[r2SCAN] Ag2Co2TiSe6 (space group P-31m, trigonal) (remark: doubtful: it includes the strain energy of another functional's geometry): formation energy = -0.45 eV atom⁻¹
[r2SCAN] PbZn4Te5 (space group R-3m, rhombohedral): lattice parameter a = 4.141 Å, length of lattice vector c = 51.41 Å, calculated density = 7.220 g/cm³, mean NN distance = 2.901 Å, d_min(Pb–first shell) = 3.182 Å, d_max from Pb to its first coordination shell = 3.182 Å
[PBEsol] NbO (space group P4/nmm), on the lattice of VO: DOS within ~0.2 eV of EF = 0.377 states/eV per atom, average band velocity magnitude at EF = 6.542 10⁵ m/s
[r2SCAN] Cs4Au2PBi (space group Amm2, orthorhombic): volume per atom = 40.1 A^3/atom
[WC+SOC] TaRuCoPt (space group Pmmm): DOS within ~0.2 eV of EF = 0.683 states/eV per atom, average band velocity magnitude at EF = 3.700 10⁵ m/s
[PET-OMat-S (machine-learned potential)] YNiAl4Si2 (space group R-3m): volume per atom = 18.3 A^3/atom
[HSE06] Al3AuO6 (space group P-1), at 6 GPa: lattice parameter a = 2.929 Å, lattice parameter b = 5.000 Å, length of lattice vector c = 6.853 Å, calculated density = 6.390 g/cm³, mean NN distance = 1.814 Å, d_min(Au–first shell) = 1.945 Å
[r2SCAN] Ba2Cu2Cd2Te5 (space group P1): volume per atom = 31.9 A^3/atom
[PBEsol] CrPt12 (space group Im-3, cubic) (remark: not the ground state): bulk modulus K = 264 GPa
[AM05] Cs2InSb (space group P21/m, monoclinic), +0.5% uniaxial strain parallel to [010]: directional harmonic mean hole mass ⟨1/mh*⟩⁻¹ = 0.968 m_0, E(ε) − E(0) = 0.094 meV/atom, uniaxial tensile stress (negative in compression) = 0.122 GPa
[HSE06] Fe2Sb3 (space group R-3c, rhombohedral), under biaxial strain of +1.5% in the (0001) plane, other dimensions fixed (remark: doubtful): E(ε) − E(0) = 4.030 meV/atom, average in-plane normal stress (+ tensile, − compressive) = 1.956 GPa
[PBEsol+SOC] Mn3Ga (space group P63/mmc, hexagonal), P = 6 GPa (remark: not the ground state): DOS within ~0.2 eV of EF = 1.477 states/eV per atom, largest local spin magnetic moment μ_spin = 0.976 μ_B, maximum absolute m_orb over all atomic sites = 0.003 μ_B; vs experiment: Mn3Ga (I4/mmm) at ambient pressure: ordered moment 3 μB (powder, for Mn, neutron diffraction)
[PBEsol] Cd4Zn2S3Te3 (space group P3m1, trigonal): lattice parameter a = 4.256 Å, length of lattice vector c = 20.85 Å, calculated density = 5.378 g/cm³, mean NN distance = 2.497 Å
[HSE06] LiICl2 (space group P63/mmc, hexagonal), P = 1 GPa: calculated lowest direct band-gap energy E_dir = 1.922 eV, directional harmonic mean hole mass ⟨1/mh*⟩⁻¹ = 0.880 m_0, median optical excitation energy = 9.080 eV
[M06] Cd3MgS2Se2 (space group Cmmm, orthorhombic): calculated lowest direct band-gap energy E_dir = 1.142 eV
[r2SCAN+rVV10] LaNiCoSn2 (space group P4/nmm): magnetization M = 0.20 μ_B/atom
[PBEsol] PdFe4 (space group C2/m, monoclinic), cell parameters taken from PdNi4: calculated electronic band gap = 0.00 eV
[HSE06] CuAgHgSnTe4 (space group I-4, tetragonal), (001)-plane biaxial strain: +0.75%: calculated electronic band gap = 0.22 eV
[PBEsol] AgZnTe2 (space group I-42d), -1.5% uniaxial strain along [110]: calculated electronic band gap = 0.00 eV
[r2SCAN] Sr2SiCN4 (space group C2/m, monoclinic): electron effective mass = 0.59 m_0
[DD-PBE0] Ge2ZrSnO6 (space group P4/mmm): calculated electronic band gap = 2.26 eV
[r2SCAN] iridium diboride (space group Pmmn, orthorhombic), P = 5 GPa: reflectance (589 nm) = 54.74 %, refractive index at 589 nm = 2.433, optical constant k at λ = 589 nm = 3.117, refractive index at 193 nm = 2.260, optical constant k at λ = 193 nm = 1.659
[LDA] rock salt zinc monosulfide, (001)-plane biaxial strain: -0.8%: calculated electronic band gap = 0.00 eV; vs experiment: unstrained ZnS (F-43m): band gap 3.7 eV (295 K, optical transmission)
[HSE06] AgCuS6 (space group C2/m, monoclinic) (remark: doubtful: it includes the strain energy of another functional's geometry): formation energy = 0.06 eV atom⁻¹
[PBEsol] nickel tungsten oxide (space group P2/c, monoclinic): volume per atom = 10.4 A^3/atom; vs experiment: volume 10.65 Å³/atom (diffraction)
[LAK] WMnFeGa (space group P4222, tetragonal), P = 15 GPa: calculated electronic band gap = 0.00 eV
[HSE06] In3Al5P6As2 (space group R3m, rhombohedral), cell parameters taken from In3Ga5P6As2: calculated lowest direct band-gap energy E_dir = 1.771 eV
[GLLB-SC] CsK2InBr4 (space group I4/mmm, tetragonal), P = 2 GPa: directional harmonic mean hole mass ⟨1/mh*⟩⁻¹ = 0.447 m_0
[r2SCAN+D3(BJ)] ZnSc2Se4 (space group R3m, rhombohedral), cell parameters taken from ZnIn2Se4: mean NN distance = 2.551 Å, average distance from the Sc site to its first coordination shell = 2.670 Å
[HSE06] K6Fe2O5 (space group Cm, monoclinic), -0.8% uniaxial strain parallel to [001] (remark: doubtful: the cell may not be fully relaxed): largest local spin magnetic moment μ_spin = 3.570 μ_B, E(ε) − E(0) = 0.249 meV/atom
[r2SCAN-L] tellurium(VI) oxide (space group R-3c, rhombohedral), +4.5% shear deformation between [1-100] and [11-20]: calculated electronic band gap = 1.64 eV; vs experiment: unstrained TeO3 (VF3-type rhombohedral (phase I, beta-TeO3), R-3c): band gap 3.25 eV (powder)
[SevenNet-0 (machine-learned potential)] CdPb3Se2Te2 (space group R3m, rhombohedral): volume per atom = 30.9 A^3/atom